Computed values

formula, symmetry, system, functional, remark, result, experimental value
Al1 La1 O8 Ta2, "C2, No. 5", -, SevenNet-0 (machine-learned potential), -, formation energy -2.99 eV per atom, -
In4GaAlN6, P3m1, -, GGA-PBEsol, -, unit-cell edge length a 3.404 Å; unit-cell parameter c 16.66 Å; calculated density 6.357 g/cm^3; average nearest-neighbor distance 2.041 Å, -
Mg1 N2 Zn2, "P-3m1, No. 164", -, HSE06+D3(BJ), -, theoretical band gap Eg 1.29 eV, -
B2 N1 P1, "P-6m2, No. 187", -, rVV10, -, cell volume per atom 12.7 A^3/atom, -
Ta2W2MoS10, -, sheet, GGA-PBEsol, -, formation energy -1.00 eV per atom, -
Li2 Mn1 N2, "P-3m1, No. 164", -1.5% uniaxial strain along [1-100], GGA-PBEsol, -, largest atomic spin magnetic moment 2.467 μ_B; strain energy 1.827 meV atom⁻¹; uniaxial stress (tension positive) -4.740 GPa, -
Ni3 Sn4, "C2/m, No. 12", -, GGA-PBEsol, -, minimum distance from Ni to its nearest neighbors 2.518 Å; longest Ni bond length in the first coordination shell 2.732 Å, -
WNbS3Te, P-6m2, -, DFT-LDA, doubtful, DOS near EF (about ±0.4 eV) 0.398 states/eV per atom, -
Sn3Ge3Si2, P3m1, -, GGA-PBEsol, -, cell volume per atom 26.2 A^3/atom, -
Ca1 Se4 Y2, "P3m1, No. 156", at 1.5 GPa, HSE06@PBE, -, theoretical minimum direct energy gap 1.554 eV, -
In8P3As5, Pm, -2% biaxial strain in the (001) plane, GGA-PBEsol, -, theoretical band gap Eg 0.00 eV, -
CsSrBr3 (cesium strontium bromide), "Pnma, No. 62", "-2.25% uniaxial strain along [010], other dimensions held", GGA-PBEsol, -, theoretical minimum direct energy gap 4.638 eV, -
In3Ga3N4As2, P3m1, "+1% biaxial strain in the (10-10) plane, other dimensions held", WC, -, DOS near EF (about ±0.4 eV) 0.083 states/eV per atom, -
Cu3 In2 O6 Sc1, "C2/m, No. 12", -1.5% uniaxial strain along [100], GGA-PBE, doubtful, directionally averaged hole effective mass (harmonic mean) 3.334 mₑ, -
Hg1 Pb3 S4, "R-3m, No. 166", -, DFT-LDA, -, cell volume per atom 23.9 A^3/atom, -
Co1 Pd2 Pt1, "P2/m, No. 10", -, EAM (force field), without LO-TO splitting, highest optical phonon frequency at Γ 248 cm^-1, -
Cr7 Mn1 O12, "R-3, No. 148", -, r2SCAN meta-GGA, -, largest atomic spin magnetic moment 4.490 μ_B, -
Mo1 S4 Sn1, "P-6m2, No. 187", -, DFT-LDA, doubtful: it includes the strain energy of another functional's geometry, formation energy -0.56 eV per atom, -
Mo2 Ta2 W1, "Fmmm, No. 69", -1.5% biaxial strain in the (001) plane, rSCAN, -, theoretical band gap Eg 0.00 eV, -
Rb2MnSe2, Ibam, +1.2% biaxial strain in the (100) plane, GGA-PBE, -, magnetization M 1.00 Bohr magnetons per atom, -
Ba5 Ge3 H1, "I4/mcm, No. 140", -, PBE+D3(BJ), doubtful, DOS near EF (about ±0.4 eV) 0.470 states/eV per atom, -
fluorite-type lead fluoride, -, -, MACE-MPA-0 (machine-learned potential), -, cell volume per atom 18.1 A^3/atom, volume 17.38 Å³/atom (diffraction)
Ag5 Cu1 Ge2, "Pmm2, No. 25", on the lattice of Ag5CuSn2, r2SCAN meta-GGA, -, DOS near EF (about ±0.2 eV) 0.276 states/eV per atom, -
Ni1 P4 Sn3, "I-42m, No. 121", -, MACE-MPA-0 (machine-learned potential), -, G_VRH 15.43 GPa; modulus of elasticity (Hill average) 43.04 GPa; C11 86.04 GPa; C12 59.44 GPa; C13 60.46 GPa; C33 79.09 GPa, -